compound, space group, theory, result, observed
ZrGe7O16, Immm, DFT-HSE06, electronic part of the relative permittivity (εel) 3.97; lowest optical phonon frequency ω_opt(Γ) 36 1/cm; highest Γ-point phonon frequency including LO–TO splitting 912 1/cm, -
SnGe7Te8, R3m, DFT-r2SCAN, electronic part of the relative permittivity (εel) 36.44, -
clinoenstatite-type MgGeO3, -, DFT-r2SCAN, electronic part of the relative permittivity (εel) 3.17; wavenumber of the softest optical phonon 120 1/cm; highest Γ-point phonon frequency including LO–TO splitting 900 1/cm, -
monoclinic Lu4Al2O9, -, r²SCAN0, electronic part of the relative permittivity (εel) 3.23; lowest optical phonon frequency ω_opt(Γ) 64 1/cm; highest Γ-point phonon frequency including LO–TO splitting 947 1/cm, -
NaOCN, R3m, HSE06+D3, electronic part of the relative permittivity (εel) 2.13; lowest optical phonon frequency ω_opt(Γ) 127 1/cm; highest Γ-point phonon frequency including LO–TO splitting 2399 1/cm, -
Tl5NdS4, C2/m, HSEsol, electronic part of the relative permittivity (εel) 8.53; lowest optical phonon frequency ω_opt(Γ) -7 1/cm; highest Γ-point phonon frequency including LO–TO splitting 268 1/cm, -
Ga3AlN4, Cm, B3LYP, electronic part of the relative permittivity (εel) 4.86; lowest optical phonon frequency ω_opt(Γ) 156 1/cm; highest Γ-point phonon frequency including LO–TO splitting 790 1/cm, -
CaMnGe2O6, C2/c, "HSE06, on the structure from r²SCAN+U", electronic part of the relative permittivity (εel) 3.32, -
Li2HgSiO4, I-42m, DFT-r2SCAN, electronic part of the relative permittivity (εel) 3.68; lowest optical phonon frequency ω_opt(Γ) 59 1/cm; highest Γ-point phonon frequency including LO–TO splitting 963 1/cm; mean infrared-active phonon frequency 84 1/cm, -
Li3Ca2SbO6, C2/m, r²SCAN0, electronic part of the relative permittivity (εel) 2.98; lowest optical phonon frequency ω_opt(Γ) -14 1/cm; highest Γ-point phonon frequency including LO–TO splitting 703 1/cm, -
Tl2MoO4, C2, r²SCANh, electronic part of the relative permittivity (εel) 4.09; lowest optical phonon frequency ω_opt(Γ) 20 1/cm; highest Γ-point phonon frequency including LO–TO splitting 924 1/cm, -
CdS2O3·2H2O, P21/c, DFT-r2SCAN, electronic part of the relative permittivity (εel) 3.01, -
Sr3Al2O6, R-3, DFT-HSE06, electronic part of the relative permittivity (εel) 2.91; lowest optical phonon frequency ω_opt(Γ) -82 1/cm; highest Γ-point phonon frequency including LO–TO splitting 937 1/cm, -
Cd2InMo3Se8, R-3m, "PBEsol+U, on the structure from r²SCAN", electronic part of the relative permittivity (εel) 9.30, -
Be2TeSe, I-42d, DFT-r2SCAN, electronic part of the relative permittivity (εel) 6.32; lowest optical phonon frequency ω_opt(Γ) 117 1/cm; highest Γ-point phonon frequency including LO–TO splitting 569 1/cm, -
Na3MoN3, Cc, DFT-r2SCAN, electronic part of the relative permittivity (εel) 4.59; lowest optical phonon frequency ω_opt(Γ) 57 1/cm; highest Γ-point phonon frequency including LO–TO splitting 954 1/cm; wavenumber of the lowest infrared-active vibration 57 1/cm; zero-frequency birefringence 0.674, -
MgZn2O3, Imm2, DFT-r2SCAN, electronic part of the relative permittivity (εel) 3.70; lowest optical phonon frequency ω_opt(Γ) 119 1/cm; highest Γ-point phonon frequency including LO–TO splitting 638 1/cm; mean infrared-active phonon frequency 409 1/cm, -
Sr3Ga2O6, R-3, DFT-HSE06, electronic part of the relative permittivity (εel) 3.07; lowest optical phonon frequency ω_opt(Γ) -92 1/cm; highest Γ-point phonon frequency including LO–TO splitting 816 1/cm, -
Mg2ZnS3, Cc, DFT-r2SCAN, electronic part of the relative permittivity (εel) 4.25, -
InAl3Te4, Cm, HSEsol, electronic part of the relative permittivity (εel) 7.61; lowest optical phonon frequency ω_opt(Γ) 15 1/cm; highest Γ-point phonon frequency including LO–TO splitting 441 1/cm, -
PbSb2O6-type CaSb2O6, -, r²SCANh, electronic part of the relative permittivity (εel) 3.23; lowest optical phonon frequency ω_opt(Γ) 145 1/cm; highest Γ-point phonon frequency including LO–TO splitting 726 1/cm, -
AlTa2O6, P42/mnm, "HSE06, on the structure from r²SCAN", electronic part of the relative permittivity (εel) 5.90, -
MgZnSi2P4, I-4, HSEsol, electronic part of the relative permittivity (εel) 8.30; lowest optical phonon frequency ω_opt(Γ) 110 1/cm; highest Γ-point phonon frequency including LO–TO splitting 531 1/cm, -
α-TeO2, P41212, DFT-HSE06, electronic part of the relative permittivity (εel) 4.54; lowest optical phonon frequency ω_opt(Γ) 56 1/cm; highest Γ-point phonon frequency including LO–TO splitting 833 1/cm, "electronic permittivity = 5.38 (alpha, tetragonal paratellurite, single crystal, along c, 300 K, FT-IR reflectance)"